{"formula": "PON", "sg": "I-4m2", "xc": "DFT-r2SCAN", "average volume per atom [Å³ per atom]": 13.1}
{"formula": "Rb2La2Ti3O10", "sg": "I4/mmm", "xc": "DFT-r2SCAN", "average volume per atom [Å³ per atom]": 13.7}
{"formula": "Co2FeB", "sg": "Pnma", "xc": "DFT-r2SCAN", "average volume per atom [Å³ per atom]": 9.5}
{"formula": "Cd3In2Si3O12", "sg": "Ia-3d", "xc": "DFT-HSE06", "average volume per atom [Å³ per atom]": 11.6}
{"formula": "BiIn3Ir2Gd3", "sg": "P-6", "xc": "DFT-r2SCAN", "average volume per atom [Å³ per atom]": 23.5}
{"formula": "SnCuPu", "sg": "Pnma", "xc": "DFT-r2SCAN", "average volume per atom [Å³ per atom]": 22.2}
{"formula": "FeKS2", "sg": "C2/c", "xc": "DFT-PBE", "average volume per atom [Å³ per atom]": 28.0, "experimental value": "volume = 24.80 Å³/atom (diffraction)"}
{"formula": "Ga2Mn3Y3B", "sg": "P-62m", "xc": "DFT-r2SCAN", "average volume per atom [Å³ per atom]": 19.0}
{"formula": "Hg3PdBa6", "sg": "Immm", "xc": "DFT-r2SCAN", "average volume per atom [Å³ per atom]": 40.0}
{"formula": "KMgVO4", "sg": "P63", "xc": "DFT-r2SCAN", "average volume per atom [Å³ per atom]": 16.7}
{"formula": "Pt3Tl2S4", "sg": "Fmmm", "xc": "DFT-r2SCAN", "average volume per atom [Å³ per atom]": 23.2}
{"formula": "Zn2IrOs", "sg": "P63/mmc", "xc": "DFT-r2SCAN", "average volume per atom [Å³ per atom]": 13.9}